First-principles data

When Lu (P63/mmc) is measured, the shear modulus is 27.1 GPa (hcp, 300 K), the Young's modulus is 68.4 GPa (hcp), the C11 is 86.23 GPa (single crystal, ultrasonic), the C12 is 32 GPa (hcp, single crystal, 300 K, adiabatic), the C13 is 28.3 GPa (hcp, single crystal, 77.2 K) and the C33 is 80.9 GPa (295 K, measured values compiled by Hearmon). Calculations on hexagonal close-packed lutecium with PET-MAD-S 1.6 (machine-learned potential) yield a modulus of rigidity (Hill average) of 20.12 GPa, a VRH-averaged elastic modulus E of 52.07 GPa, an elastic stiffness coefficient c11 of 69.73 GPa, an elastic stiffness coefficient c12 of 35.05 GPa, an elastic stiffness coefficient c13 of 23.58 GPa and an elastic stiffness coefficient c33 of 75.65 GPa. Calculations on Al3P2N in Imm2 with PET-MAD-S 1.6 (machine-learned potential) yield a modulus of rigidity (Hill average) of 66.52 GPa, a VRH-averaged elastic modulus E of 166.1 GPa, a Poisson's ratio (Hill) of 0.249, an empirical-model Hv of 10.04 GPa, a polycrystalline longitudinal sound velocity of 8.700 km/s and a polycrystalline shear wave velocity of 5.032 km/s. With PBEsol, we obtain for Li3Sb in Fm-3m (+0.8% uniaxial strain along [110]) a modulus of rigidity (Hill average) of 27.24 GPa, a VRH-averaged elastic modulus E of 64.12 GPa, a strain energy of 0.236 meV per atom, a Poisson's ratio (Hill) of 0.177 and a polycrystalline longitudinal sound velocity of 4.488 km/s. Calculations on Li2PtAl in F-43m with PET-OMAD-S (machine-learned potential) yield a modulus of rigidity (Hill average) of 37.82 GPa, a VRH-averaged elastic modulus E of 99.04 GPa, an elastic stiffness coefficient c11 of 111.9 GPa, an elastic stiffness coefficient c12 of 73.92 GPa, an elastic stiffness coefficient c44 of 59.78 GPa and a Poisson's ratio (Hill) of 0.309.